DFT results

PBE gives a neutral Cu interstitial in Ge3Si (space group P3m1) (36-atom cell, Ge-rich) an E_form of 1.41 eV. PBEsol predicts that LiAg3O2 (space group R-3m, #166) has a bulk modulus K of 73 GPa. LAK gives a neutral Si-on-Ge antisite (site 4 of 5) in SiGe (space group Imm2) (50-atom cell, Ge-rich) (remark: doubtful: it includes the strain energy of another functional's geometry) an E_form of -0.12 eV. PBE predicts that Li4MgBi3 (space group I4/mmm, #139) (remark: doubtful: the cell and its end members may not have kept one structure) has a LiBi–LiMg mixing energy (P4/mmm endmembers as reference) of -27.44 meV/atom. PBE+D3(BJ) gives the (110) face of ordered InP0.5As0.5 (space group I-42d, #122) (8.6 Å thick film) an ionization potential of 5.08 eV. LDA gives Bi replacing Sn in cubic K2Sn2O3 (1/8 substitution) (remark: doubtful: it includes the strain energy of another functional's geometry) an energy of substitution of 1.86 eV. PBEsol predicts that N replacing O (site 2 of 8) in ordered Hf0.25Ti0.75O2 (space group Cm, #8) (12.5% N substitution) has a length of lattice vector a of 12.72 Å, a unit-cell parameter b of 3.838 Å, a lattice constant c of 8.827 Å, a doped-site bond distance d_avg, averaged over the 2 nearest neighbours of 1.924 Å and a relative variation of the volume per atom of 1.544 %. LDA gives a (001) surface slab of TiAl2 (around 12 angstroms thick, outermost aluminum swapped out for germanium) a mean NN distance of 2.697 Å, a vertical height h between the lowest and highest atoms of 10.19 Å and a substituent–host NN distance in the slab of 2.766 Å. r2SCAN gives neutral Rh on the Ru site in RuRhAl2 (space group P4/mmm, #123) (32-atom supercell) (remark: doubtful) a DOS near EF (about ±0.4 eV) of 0.301 states/eV per atom. rev-vdW-DF2 gives ordered W0.75Mo0.25S1.25Te0.5Se0.25 (space group Pm, #6) a crystal density of 7.749 g/cm^3, a mean NN distance of 2.474 Å, a length of lattice vector a of 5.628 Å, a unit-cell parameter b of 3.277 Å, a lattice constant c of 13.27 Å and a β (conventional cell) of 91.08 deg. SevenNet-l3i5 (machine-learned potential) gives Sr2HfSnO6 (space group I4/m, #87) a highest zone-center phonon frequency of the computed cell of 775.3 cm⁻¹. LDA gives a 2D slab of orthorhombic tin selenide (space group Pnma, #62) (4-layer slab) an electron affinity of 3.92 eV. In the lab, SnSe (orthorhombic (GeS-type, Pnma)) shows an electron affinity of 4.03 eV ((100) face, photoemission plus optical absorption). rVV10 gives a 2D slab of MnFeSSe (space group Pmm2, #25) (2-layer slab) (remark: doubtful: the run may have ended in a false, metastable or unconverged electronic or spin state) an energy of cleavage of 1.26 J m⁻². rev-vdW-DF2 predicts that a (11-20) film of GeTe (about 8 Å thick, with Cd for the outermost Ge) has an ionization potential of 5.10 eV. r2SCAN+D3(BJ) predicts that ordered Sc0.75Al0.25N (space group C2/m, #12) (remark: doubtful: it includes the strain energy of another functional's geometry) has an E_form of -2.00 eV per atom. r2SCAN+rVV10 predicts that GeSiN2O (space group P2_1, #4) (remark: doubtful: it includes the strain energy of another functional's geometry) has an E_form of -1.28 eV per atom. LDA gives the (11-20) face of iron palladium (FePd) (space group R-3m, #166) (6.7 Å thick film) a DOS near EF (about ±0.2 eV) of 0.944 states/eV per atom, a near-EF spin polarization of -66.10 % and a maximum atom-resolved spin moment of 3.083 μ_B. HSEsol predicts that the (11-20) face of ordered Si0.5Ge0.25Sn0.25 (space group P3m1, #156) (H-capped slab of thickness 4.1 Å) has an ionization potential of 5.94 eV. PBEsol0 predicts that the (11-20) surface of Pb4SnSe5 (space group R-3m) (8.6 Å film) has a calculated energy band gap of 1.88 eV. r2SCAN+rVV10 gives tetragonal lanthanum dicarbide a DOS near EF (about ±0.4 eV) of 0.321 states/eV per atom. HSE06 predicts that a sheet of MgCdI4 has a calculated max. energy gap near EF of 3.392 eV and a calculated energy gap between occupied and unoccupied states of 3.392 eV. r2SCAN gives a neutral Ti vacancy in Hf3TiN4 (space group Pm-3m) (32-atom cell) a DOS near EF (about ±0.4 eV) of 0.340 states/eV per atom. r2SCAN+D3(BJ) gives a sheet of Mg2CaCl6 (space group C2/m) (2 layers) an ionization potential of 8.47 eV. MS2 gives RuCoAl4 (space group R-3m) a DOS near EF (about ±0.2 eV) of 0.509 states/eV per atom.